Calculated properties

According to LAK, AlMgNS (No. 123) has a volume per atom of 12.7 Å3/atom.

At the GFN1-xTB (tight binding) level, Al3In3NP5 (No. 156) (at a pressure of 4.5 GPa) shows a volume per atom of 21.1 Å3/atom.

At the r²SCAN+SOC level, MoV2N (C2/m) shows a volume per atom of 11.8 Å3/atom.

At the HSE06 hybrid DFT level, GeMoO2 (No. 166) (ε_[11-20] = -1%, uniaxial) shows a volume per atom of 11.5 Å3/atom.

According to r²SCAN+rVV10, O6SbScSr2 (No. 87) ((110) biaxial strain, ε = +1.6%) has a volume per atom of 13.2 Å3/atom.

At the r²SCAN-L level, Al4NbY (No. 216) shows a volume per atom of 17.6 Å3/atom.

According to PBEsol+D3, K4HClBr2 (P2/m) (+1.5% biaxial strain in the (001) plane) has a volume per atom of 30.9 Å3/atom.

At the r2SCAN meta-GGA level, AlInMo2O8 (No. 164) ((0001) biaxial strain, ε = +0.5%) shows a volume per atom of 16.2 Å3/atom.

At the PET-OMAD-S (machine-learned potential) level, AsGaInP (No. 25) shows a volume per atom of 24.0 Å3/atom.

According to r²SCAN+rVV10, Fe2NiPt5 (No. 139) ((001) biaxial strain, ε = -3.6%) has a volume per atom of 13.6 Å3/atom.

At the DFT-LDA level, C2GeMo (No. 156) shows a volume per atom of 12.1 Å3/atom.

According to PET-OMAD-S+D3(BJ) (machine-learned potential), Al2PSb (No. 160) ((10-10) biaxial strain, ε = -1.5%) has a volume per atom of 23.3 Å3/atom.

At the MS1 level, Cu2Rh (No. 71) shows a volume per atom of 12.2 Å3/atom.

According to PET-OMat-S+D3(BJ) (machine-learned potential), Al6As5Sb (No. 156) ((0001) biaxial strain, ε = -3%) has a volume per atom of 22.7 Å3/atom.

According to AM05, Al3AsGaP3 (No. 38) has a volume per atom of 21.0 Å3/atom.

Experimentally, SiS2 (I-42d) has a volume of 21.34 Å³/atom (diffraction). At the PET-OMAD-S (machine-learned potential) level, HP3-silicon disulfide shows a volume per atom of 21.8 Å3/atom.